DFT results

With PBEsol+SOC, we obtain for CrIrAu2 (space group P4/mmm, #123) an electronic density of states near the Fermi level (within about 0.4 eV) of 0.944 states/eV per atom, a largest local spin magnetic moment μ_spin of 3.095 μ_B and a largest absolute orbital contribution to an atom's magnetic moment of 0.155 μ_B. With r2SCAN meta-GGA, we obtain for Ti2NiAl9 (space group P-1) an electronic density of states near the Fermi level (within about 0.4 eV) of 0.441 states/eV per atom, a Voigt–Reuss–Hill shear modulus of 53.77 GPa, an E_Hill of 138.4 GPa, a maximum zone-centre vibrational frequency of the computational cell of 424.8 cm⁻¹, a Poisson's ratio (Voigt–Reuss–Hill average) of 0.287 and a vL (polycrystal) of 7.074 km/s. Calculations on Zr3TiSe8 (space group R-3m) with rVV10 (remark: doubtful) yield an electronic density of states near the Fermi level (within about 0.4 eV) of 0.201 states/eV per atom. With AM05, we obtain for BaIn2 (space group Imma, #74) (remark: doubtful: the average over energy may be far from the value at the Fermi level itself, and can even change the other way) an electronic density of states near the Fermi level (within about 0.4 eV) of 0.325 states/eV per atom. Calculations on HfTi5N6 (space group P-6m2, #187) with DFT-LDA yield an electronic density of states near the Fermi level (within about 0.4 eV) of 0.371 states/eV per atom. With HSE06 hybrid DFT, we obtain for Y2HfN3 (space group C2/m, #12) an electronic density of states near the Fermi level (within about 0.4 eV) of 0.154 states/eV per atom. With WC+SOC, we obtain for Nb8AsP7 (space group Cmm2, #35) (+1.6% biaxial strain in the (010) plane) an electronic density of states near the Fermi level (within about 0.4 eV) of 0.292 states/eV per atom. Calculations on ScCu2Si2 (space group Fmmm, #69) with r2SCAN meta-GGA yield an electronic density of states near the Fermi level (within about 0.4 eV) of 0.231 states/eV per atom and a maximum zone-centre vibrational frequency of the computational cell of 519.1 cm⁻¹. Calculations on Rb2AgTeH (space group P4/mmm) with vdW-DF2 yield an electronic density of states near the Fermi level (within about 0.4 eV) of 0.241 states/eV per atom. With r2SCAN meta-GGA, we obtain for Pd2Ni4AgAuSn4 (space group Immm, #71) an electronic density of states near the Fermi level (within about 0.4 eV) of 0.513 states/eV per atom, a maximum zone-centre vibrational frequency of the computational cell of 242.6 cm⁻¹ and a ΔE_mix vs. Cmmm PdNi2AgSn2 and Cmmm PdNi2AuSn2 of 0.088 meV atom⁻¹. With HSE06 hybrid DFT, we obtain for K2AuBrCl3 (space group Amm2) (remark: doubtful: a missing or small moment may come from starting with too little spin, or none) an electronic density of states near the Fermi level (within about 0.4 eV) of 0.319 states/eV per atom. Calculations on TiAu2 (space group P2/m, #10) with DFT (PBEsol) yield an electronic density of states near the Fermi level (within about 0.4 eV) of 0.995 states/eV per atom, a spin polarization P close to the Fermi level of 19.47 %, a maximum zone-centre vibrational frequency of the computational cell of 226.4 cm⁻¹ and a largest local spin magnetic moment μ_spin of 0.884 μ_B. With optPBE-vdW, we obtain for Sr4Sc4In3Ga (space group I4mm) (+1% uniaxial strain along [110]) an electronic density of states near the Fermi level (within about 0.4 eV) of 0.799 states/eV per atom, an energy relative to the unstrained structure of 0.145 meV atom⁻¹ and a uniaxial stress (tension positive) of 0.407 GPa. With HSE12, we obtain for D03 Mg3Nd (remark: doubtful: the run may have ended in a false, metastable or unconverged electronic or spin state) an electronic density of states near the Fermi level (within about 0.4 eV) of 1.202 states/eV per atom, a spin polarization P close to the Fermi level of 50.00 % and a largest local spin magnetic moment μ_spin of 3.825 μ_B. Experiment gives Mg3Nd (Fm-3m) an ordered moment of 1.3 μB (for Nd, at 2 K, by neutron diffraction). Calculations on MnFeIn2 (space group P4/mmm) with r2SCAN meta-GGA yield an electronic density of states near the Fermi level (within about 0.4 eV) of 0.460 states/eV per atom, a spin polarization P close to the Fermi level of -28.43 %, a maximum zone-centre vibrational frequency of the computational cell of 230.0 cm⁻¹ and a largest local spin magnetic moment μ_spin of 3.833 μ_B. Calculations on SrAgAuAl3 (space group P63/mmc) with WC yield an electronic density of states near the Fermi level (within about 0.4 eV) of 0.315 states/eV per atom. With r2SCAN meta-GGA, we obtain for Mg4ZnCd3Hg4 (space group P-43m) (on the lattice of Mg4ZnCd3In4) an electronic density of states near the Fermi level (within about 0.4 eV) of 0.375 states/eV per atom. With HSE06 hybrid DFT, we obtain for Sn2Ge4Si3C3 (space group P1, #1) an electronic density of states near the Fermi level (within about 0.4 eV) of 0.065 states/eV per atom and a ΔE_mix vs. R3m Ge2SiC and R3m Sn2SiC of 21.73 meV atom⁻¹. Calculations on LaHf2Zn3In6 (space group C2/m) with r²SCAN+SOC yield an electronic density of states near the Fermi level (within about 0.4 eV) of 0.330 states/eV per atom. Calculations on Na2N2Cl (space group C2/m, #12) with HSE06 hybrid DFT yield an electronic density of states near the Fermi level (within about 0.4 eV) of 0.278 states/eV per atom. Calculations on Co6ZnGaGe4 (space group P6/mmm, #191) with HSE06 hybrid DFT (remark: doubtful: the cells may be in different spin or electronic states, so their differences needn't come from the stated change) yield an electronic density of states near the Fermi level (within about 0.4 eV) of 0.282 states/eV per atom and a largest local spin magnetic moment μ_spin of 1.383 μ_B. With HSE06 hybrid DFT, we obtain for Ba2AuCuAs2 (space group Amm2, #38) an electronic density of states near the Fermi level (within about 0.4 eV) of 0.053 states/eV per atom. Calculations on Ta4ZrNb (space group P2/m) with DFT (PBEsol) yield an electronic density of states near the Fermi level (within about 0.4 eV) of 1.395 states/eV per atom, a maximum zone-centre vibrational frequency of the computational cell of 175.8 cm⁻¹ and a ΔE_mix vs. I4/mmm Ta2Nb and I4/mmm Ta2Zr of 26.32 meV atom⁻¹. Calculations on Ir4PdAuZn6 (space group I4/mmm, #139) (+2% uniaxial strain along [001], other dimensions held) with HSEsol yield an electronic density of states near the Fermi level (within about 0.4 eV) of 0.281 states/eV per atom, an energy relative to the unstrained structure of 4.602 meV atom⁻¹ and a uniaxial stress (tension positive) of 5.236 GPa. Calculations on Al5N2Sb3 (space group Imm2) with DFT (PBEsol) yield an electronic density of states near the Fermi level (within about 0.4 eV) of 0.237 states/eV per atom and a maximum zone-centre vibrational frequency of the computational cell of 653.5 cm⁻¹. Calculations on BaSr2Ca3 (space group P4/mmm, #123) with HSE06 hybrid DFT yield an electronic density of states near the Fermi level (within about 0.4 eV) of 1.205 states/eV per atom. With HSE06 hybrid DFT, we obtain for Sc6CuAuIn4 (space group I4/mmm, #139) (-3% biaxial strain in the (001) plane) an electronic density of states near the Fermi level (within about 0.4 eV) of 0.581 states/eV per atom and a mean in-plane stress σ∥ (positive = tensile) of -2.305 GPa. Calculations on YSn3Sb4 (space group Pm-3m) with r²SCAN+rVV10 yield an electronic density of states near the Fermi level (within about 0.4 eV) of 0.497 states/eV per atom. With TM, we obtain for A15 Nb3Si (space group Pm-3n, #223) an electronic density of states near the Fermi level (within about 0.4 eV) of 1.082 states/eV per atom. Calculations on La3Bi6SbAs2 (space group C2/m, #12) (+1% biaxial strain in the (010) plane, other dimensions held) with DFT (PBEsol) yield an electronic density of states near the Fermi level (within about 0.4 eV) of 0.559 states/eV per atom, an energy relative to the unstrained structure of 2.447 meV atom⁻¹ and a mean in-plane stress σ∥ (positive = tensile) of 1.362 GPa. With HSE06 hybrid DFT, we obtain for LaHgHfP3 (space group P21/m) (on the lattice of LaHgHfAs3) an electronic density of states near the Fermi level (within about 0.4 eV) of 0.127 states/eV per atom. With N12, we obtain for Nb8Ni3Ru (space group C2/m) (-2% biaxial strain in the (001) plane) an electronic density of states near the Fermi level (within about 0.4 eV) of 1.005 states/eV per atom, an energy relative to the unstrained structure of 11.41 meV atom⁻¹ and a mean in-plane stress σ∥ (positive = tensile) of -5.005 GPa.